DFT results

Q: What does r2SCAN give for Pd2InF8 [C2/m] (+0.5% uniaxial strain along [010])?
A: The density of states within about 0.4 eV of the Fermi level is 0.223 states/eV per atom, the energy relative to the unstrained cell is 0.083 meV/atom and the uniaxial stress, positive in tension is 0.622 GPa.

Q: What does PET-OMat-S (machine-learned potential) give for Mg2Sn3 [R-3m]?
A: The volume is 25.3 Å³ per atom.

Task: estimate the r2SCAN result for Mg3Ca [I4/mmm].
Answer: density of states within about 0.2 eV of the Fermi level 0.562 states/eV per atom

Task: estimate the HSE06 result for ordered Mg0.25Cd0.5Zn0.25Te [R3m].
Answer: calculated smallest direct gap 1.780 eV

Q: What does HSE06 give for Na2AlGaS4 [I-4]?
A: The calculated smallest direct gap is 4.324 eV and the hole mass (harmonic mean over directions) is 0.738 m_e.

Q: What does HISS give for PtPdIn [C2/m] (+5.4% shear strain between [010] and [001])?
A: The density of states within about 0.2 eV of the Fermi level is 0.230 states/eV per atom, the energy relative to the unstrained cell is 10.53 meV/atom and the shear stress is 3.775 GPa.

Task: estimate the r2SCAN result for CsRb2Ir3S6 [Cm] (+2% (001) biaxial strain).
Answer: lowest optical phonon at the zone centre (negative if imaginary) 70.94 cm⁻¹

Q: What does HSE06+D3 give for ScI3 [R-3] (+1.5% (0001) biaxial strain)?
A: The calculated band gap is 3.31 eV.

Q: What does SCAN give for B2 PdCu [Pm-3m] (-1% biaxial strain in the (111) plane)?
A: The volume is 12.9 Å³ per atom.
Experimentally, unstrained PdCu (Pm-3m) has a volume of 13.34 Å³/atom (diffraction).

Q: What does r2SCAN give for beta-Ga2Se3 [Cc]?
A: The calculated band gap is 1.44 eV.
In experiments on it, the band gap is 2.04 eV (β, 77 K, indirect, electroabsorption).

Task: estimate the PBEsol result for CuPt [P4/nmm].
Answer: density 16.25 g/cm³, mean distance to the nearest neighbour 2.541 Å, lattice constant a 2.733 Å, lattice constant c 7.073 Å and mean distance from the Cu site to its 12 nearest neighbours 2.605 Å
Experimentally, CuPt (hongshiite, R-3m) has a density of 15.75 g/cm³.

Q: What does HSE06 give for CaCrMnP2 [I-4m2] (remark: doubtful: it relaxed to a cell whose proportions differ from the given one's by over 8%)?
A: The volume is 17.8 Å³ per atom.

Q: What does mBEEF give for HfV3Al2C2 [P3m1]?
A: The calculated band gap is 0.00 eV.

Q: What does optB88-vdW give for BaPtAlSn2 [Imm2]?
A: The volume is 26.8 Å³ per atom.

Task: estimate the r2SCAN result for BaPtSn [P-6m2].
Answer: density of states within about 0.2 eV of the Fermi level 0.861 states/eV per atom and mean Fermi velocity 3.947 10⁵ m/s

Q: What does PET-MAD-S 1.6 (machine-learned potential) give for LaLuNb2O8 [Cm] (+2% (001) biaxial strain)?
A: The volume is 13.5 Å³ per atom.